Calculated properties

ordered In0.25Ga0.75As0.25Sb0.75 [Pmm2] by r²SCAN -> mean atomic volume 28.8 Å³ per atom
SrTiSb2 [R-3m] by r²SCAN -> mean atomic volume 28.4 Å³ per atom
silver palladium oxide Ag2PdO2 [C2/m] by HSE06 -> mean atomic volume 13.8 Å³ per atom [measured: Ag2PdO2 (Immm): volume = 13.56 Å³/atom (diffraction)]
As3 P2 Sb1 Y6 [Cm] by GGA-PBEsol -> mean atomic volume 23.9 Å³ per atom
TiPd2 intermetallic [I4/mmm] by r²SCAN -> mean atomic volume 15.2 Å³ per atom
YMoW3Cu3O12 [R-3] by HSE06 -> mean atomic volume 11.1 Å³ per atom
ordered Cd0.2Hg0.8S0.4Se0.6 [Cm] by GGA-PBEsol -> mean atomic volume 27.4 Å³ per atom
ScRhPtIn intermetallic [I-4m2] by r²SCAN -> mean atomic volume 16.8 Å³ per atom